TiSi4C5 in I-4m2; r²SCAN (remark: doubtful); m_h* (harmonic average over directions): 0.603 m0
rhombohedral Ge4 Pb1 Si3 in No. 160, biaxially strained by -2.25% in the (0001) plane; r²SCAN; frequency of the lowest Γ-point optical mode (negative values denote imaginary frequencies): 32.68 cm^-1
trigonal ordered In0.5Ga0.5P in No. 156, -1.5% uniaxial strain parallel to [1-100]; r²SCAN; average transverse strain: 0.365 %
Ga3Al2Bi3Sb2 in C2, +2.4% biaxial strain in the (001) plane; BEEF-vdW; volume: 33.8 Å^3/atom
orthorhombic O2 Te1 Zn3 in No. 36; PET-MAD-S 1.6 (machine-learned potential); G_VRH: 31.09 GPa; E_VRH: 84.61 GPa; highest phonon frequency at q = 0 for the cell used in the calculation: 470.1 cm^-1; mixing energy relative to ZnO and ZnTe in the P63mc structure: 165.2 meV atom⁻¹; ν_VRH: 0.361; polycrystalline longitudinal elastic wave velocity v_l: 4.780 km/s
tetragonal Cu4 S4 Zr1 in No. 121, biaxially strained by -0.8% in the (110) plane; HISS; calculated E_g^dir: 3.308 eV
cubic Nb1 V1 W2 in No. 225; LDA; electronic density of states near the Fermi level (within about 0.2 eV): 0.662 states/eV per atom; Fermi-surface average of v_F: 6.816 10⁵ m/s; G_VRH: 84.71 GPa; E_VRH: 229.7 GPa; elastic stiffness c11: 422.9 GPa; elastic stiffness c12: 187.0 GPa
tetragonal Cu1 In1 Te2 in No. 122; HISS; volume: 30.2 Å^3/atom [expt.: volume 29.33 Å³/atom (diffraction)]